Calculated properties

LDA (VWN) gives VTaTiC3 [P3m1] an average DOS within approximately ±0.2 eV of the Fermi level of 0.337 states/eV per atom.

Experiment gives Sb2Se2Te (R3m) a volume of 28.79 Å³/atom (diffraction). LDA gives Sb₂Se₂Te [R3m] a cell volume per atom of 27.8 Å³/atom.

r2SCAN predicts that a 2D slab of TiPt₂S₂Se₄ (uniaxial strain of +1% parallel to the shortest primitive vector) (remark: doubtful) has an electron affinity of 4.98 eV.

PBE predicts that MgMn₆P₄ [Amm2] has a magnetic moment of 0.00 μB per atom.

SevenNet-0 (machine-learned potential) gives V₃P₂Se₃ [P6̄2m] a cell volume per atom of 17.6 Å³/atom.

PBE predicts that CoHfO₃ [R3c] has a magnetic moment of 0.00 μB per atom.

PBEsol gives Bi₂ScAlO₆ [P4/mmm] a ρ of 8.247 g/cm^3, a mean nearest-neighbor separation of 2.060 Å, a lattice parameter along the a axis of 3.915 Å, a c-axis lattice parameter of 7.696 Å and a mean distance d_avg of the 12 nearest atoms from the Bi site of 2.753 Å.

PBEsol gives AgCu₂Sn [F4̄3m] an average DOS within approximately ±0.2 eV of the Fermi level of 0.222 states/eV per atom, a mean Fermi velocity ⟨vF⟩ of 11.95 10⁵ m/s, a C11 of 104.3 GPa, a C12 of 118.7 GPa and a C44 of 37.49 GPa.

MACE-MPA-0+D3(BJ) (machine-learned potential) gives HfZrTi₂O₈ [Pm] ((001)-plane biaxial strain: -1%) a strain-induced change in total energy of 2.030 meV per atom and a mean in-plane normal stress in the tension-positive convention of -2.766 GPa.

PBE gives Hg₂SSe [R3̄m] an average DOS within approximately ±0.2 eV of the Fermi level of 0.527 states/eV per atom and a mean Fermi velocity ⟨vF⟩ of 4.815 10⁵ m/s.

PBE predicts that Lu₃ZrS₄ [Pm3̄m] has a cell volume per atom of 19.1 Å³/atom.

MACE-MPA-0+D3(BJ) (machine-learned potential) predicts that GdGaAl2O6 [R3] has a compression modulus of 185 GPa.

SevenNet-0 (machine-learned potential) gives ScGa2Y3N6 [C2/m] a frequency of the lowest Γ-point optical mode (negative values denote imaginary frequencies) of 67.35 cm^-1.

PBEsol gives Hg₂TeS [Cm] a cell volume per atom of 29.8 Å³/atom.

LDA gives SnTiO₂Te [Pmm2] a ΔEf of -1.58 eV per atom.

PBEsol predicts that Pt4Ni2Ge2Si [Amm2] has a lattice parameter along the a axis of 3.510 Å, a cell length b of 11.09 Å, a c-axis lattice parameter of 6.447 Å, a ρ of 14.17 g/cm^3, a mean nearest-neighbor separation of 2.400 Å and a d_min(Si–first shell) of 2.386 Å.

PET-OMat-S (machine-learned potential) gives TaIr3 [Pm-3m] (on the lattice of FeIr3) a compression modulus of 464 GPa.

PBE gives θ-Ni2Si [P63/mmc] an average DOS within approximately ±0.2 eV of the Fermi level of 0.575 states/eV per atom.

PBE gives SnWO₅ [Pm] ((010)-plane biaxial strain: +2.25%) a strain-induced change in total energy of 10.46 meV per atom and a mean in-plane normal stress in the tension-positive convention of 4.985 GPa.

LDA gives Co3Pt2Ni3 [P4mm] a lattice parameter along the a axis of 3.563 Å, a c-axis lattice parameter of 7.141 Å, a ρ of 13.61 g/cm^3 and a mean nearest-neighbor separation of 2.508 Å.

PBE0@PBE predicts that MoSeTe [P3̄m1] ((0001)-plane biaxial strain: -2.4%) has a calculated bandgap energy of 1.63 eV.

PBEsol gives a sheet of WTe2 an in-plane ⟨Y2D⟩ of 95.86 N/m.

PBEsol gives Ti₂WMoAl₁₂ [P4/mmm] a ΔEf of -0.32 eV per atom.

PBE predicts that WAl₃ [I4/mmm] has an average DOS within approximately ±0.2 eV of the Fermi level of 0.659 states/eV per atom and a mean Fermi velocity ⟨vF⟩ of 3.954 10⁵ m/s.